Computed values

formula, symmetry, system, method, theoretical minimum direct energy gap [eV], lab value
Pb2SeTe, P-4m2, -, PBE+D3, 0.779, "PbSe0.5Te0.5 (alloy, Fm-3m): band gap 0.3 eV (300 K, optical gap)"
GeSi2, "P-3m1, No. 164", -3.6% biaxial (0001) strain at constant perpendicular cell length, HSE06, 1.985, -
2H delafossite copper(I) aluminate, -, -, HSE06, 3.989, -
BN, P63/mmc, started as NiAs type, GW (G0W0@PBE), 5.869, "BN (hexagonal (layered), P63/mmc): smallest direct gap 6.42 eV (film, 300 K, photocurrent excitation spectroscopy)"
W3MoSe8, "Pmm2, No. 25", uniaxial strain ε = -3% along [010], HSE06@PBE, 1.452, -
Zn3SeTe2, P3m1, +2% biaxial strain in the (0001) plane, LDA, 0.536, -
SnSiS4, "P2, No. 3", -, PBE0, 3.383, -
Si2GeN4, "P2_1/m, No. 11", (100) in-plane biaxial strain of -2.4%, HSE06@PBE, 5.629, -
GeHf5N8, "Pm, No. 6", -, HSE06@PBE, 2.461, -
AgBiCrMoO8, "I-4, No. 82", -, PBE, 1.468, -
Ba2SrHf3O9, P-3m1, -, PBE, 3.824, -
GaAl5P3As3, "P3m1, No. 156", -, LDA, 1.507, -
aluminium antimonide (AlSb), "F-43m, No. 216", constrained to the GaSb lattice, LDA, 1.519, "unstrained AlSb (zincblende, F-43m): smallest direct gap 2.2 eV (300 K)"
sulvanite-type Cu3TaS4, P-43m, on the lattice of Cu3TaSe4, r2SCAN+rVV10, 2.528, -
ZrPtSe4, "P2/c, No. 13", (100) in-plane biaxial strain of -1%, PBE+D3(BJ), 0.506, -
Ti3Si3N8, "Pm, No. 6", -, r²SCAN, 2.203, -
MgHgS2, "R3m, No. 160", (0001) in-plane biaxial strain of -2.4%, LDA, 0.717, -
SiGe3N4O2, "P1, No. 1", -, PBE+D3, 3.108, -
zirconium(IV) iodide (ZrI4), "P2/c, No. 13", -, SCAN, 2.075, -
Sc2AlGa3N6, "Cm, No. 8", under 3 GPa pressure, HSEsol, 2.961, -
alpha-quartz silicon dioxide, "P3_221, No. 154", -, PBE, 6.030, "SiO2 (P42/mnm): optical gap 8.75 eV (single crystal, 290 K, optical absorption threshold)"
Pb2TiSnO6, "Pmm2, No. 25", +1.5% biaxial (001) strain at constant perpendicular cell length, r²SCAN, 2.539, -
barium acetylide (BaC2), "R-3m, No. 166", -, HSE06@PBE, 3.185, -
hafnium titanate (HfTiO4), "Pc, No. 7", -, LDA, 2.843, -
Mg2ZnO3, "P-3m1, No. 164", uniaxial strain ε = -3% along [0001], HSE06@PBE, 5.304, -
CsPbSnF5, "Fmmm, No. 69", -, HSE06@PBE, 4.361, -
Sn2ZnS2Se, P3m1, -, GW (G0W0@PBE), 2.602, -
lanthanum aluminum oxide (LaAlO3), "P3m1, No. 156", -, HSE06, 4.366, "LaAlO3 (R-3c): band gap 5.6 eV (single crystal, optical measurement)"
Ge2STe, Cm, -1.5% uniaxial strain along [010], PBEsol, 0.442, -
HfTi2O6, "C222, No. 21", -, PBEsol, 3.788, -
Cd3Hg3Be5ZnS12, "P31m, No. 157", -, HSE06@PBE, 1.777, -
ZrTiI8, "C2, No. 5", -, HSE06, 2.022, -